[GGA-PBEsol] m-HfO₂: speed of sound (shear waves, polycrystal) = 3.186 km/s, Debye temperature (elastic) = 471.1 K [measured: Debye temperature 484 K (polycrystal, from elastic constants, from sonic-resonance elastic moduli)]